{"formula": "Bi₄Mg₂SrBa₂", "sg": "C2/m", "xc": "r2SCAN", "calculated density [g/cm3]": 6.366, "average distance from each atom to its closest neighbor [Å]": 3.165, "lattice parameter along the a axis [Å]": 17.98, "cell length b [Å]": 4.975, "c lattice constant [Å]": 7.795, "∠(a, c) of the conventional cell [deg]": 111.1}
{"formula": "Y3CuZn2Al3", "sg": "P-62m", "xc": "r2SCAN", "electron-phonon resistivity at 300 K [μΩ cm]": 65.2}
{"formula": "ThCs₂Cl₄IBr", "sg": "Cm", "xc": "SevenNet-0+D3(BJ) (machine-learned potential)", "formation energy from the elements [eV/atom]": -2.21}
{"formula": "CrMgO₄", "sg": "I4₁/amd", "xc": "PBEsol", "volume per atom [Å³/atom]": 11.2, "measured": "CrMgO4 (Cmcm): volume = 11.78 Å³/atom (diffraction)"}
{"formula": "VBi₂SbO₈", "sg": "I4̄", "xc": "N12", "direction-averaged hole mass mh (harmonic mean) [m_0]": 1.323}
{"formula": "Ga₃B₄P₇", "sg": "I4̄m2", "case": "(100)-plane biaxial strain: -2%", "xc": "PBEsol", "computed band gap [eV]": 0.00}
{"formula": "InB2N3", "sg": "P3m1", "xc": "HSE06", "computed band gap [eV]": 1.07}
{"formula": "Al₄AgSi", "sg": "P4/mmm", "xc": "AM05", "volume per atom [Å³/atom]": 18.1}